Computed values

We ran PBEsol on CaLaZnNbO6 (P1) (remark: without LO-TO splitting) and found that its maximum zone-center phonon frequency (no LO-TO splitting) is 755 1/cm.
We ran PET-OMAD-S (machine-learned potential) on TiV2WN4 (P3m1) (remark: without LO-TO splitting) and found that its maximum zone-center phonon frequency (no LO-TO splitting) is 659 1/cm.
We ran r2SCAN on TaCoIrAl (Pmmm) (in the unit cell of TaRuIrAl) (remark: without LO-TO splitting) and found that its maximum zone-center phonon frequency (no LO-TO splitting) is 317 1/cm.
We ran r2SCAN+D3(BJ) on 2H-WSe2 (P63/mmc) (under +1.2% shear between [11-20] and [1-100]) (remark: without LO-TO splitting) and found that its maximum zone-center phonon frequency (no LO-TO splitting) is 311 1/cm. As measured, unstrained WSe2 (P63/mmc) has a highest zone-centre phonon of 310 cm⁻¹ (resonant Raman scattering).
When BeZn3Se4 (Pm) (+2.4% (010) biaxial strain) is calculated with r2SCAN (remark: without LO-TO splitting), the maximum zone-center phonon frequency (no LO-TO splitting) is 443 1/cm.
When NbVCu8 (Cmmm) is calculated with r2SCAN (remark: without LO-TO splitting), the maximum zone-center phonon frequency (no LO-TO splitting) is 292 1/cm.
We ran PBEsol on NiSbO2 (C2221) (remark: without LO-TO splitting) and found that its maximum zone-center phonon frequency (no LO-TO splitting) is 532 1/cm.
We ran PET-OMat-S (machine-learned potential) on In2O3 (Pbcn) (+3% biaxial strain in the (010) plane) (remark: without LO-TO splitting) and found that its maximum zone-center phonon frequency (no LO-TO splitting) is 541 1/cm. In the lab, In2O3 (Ia-3) shows a highest zone-centre phonon of 636 cm⁻¹ (at 10 K, by Raman spectroscopy, on a single crystal).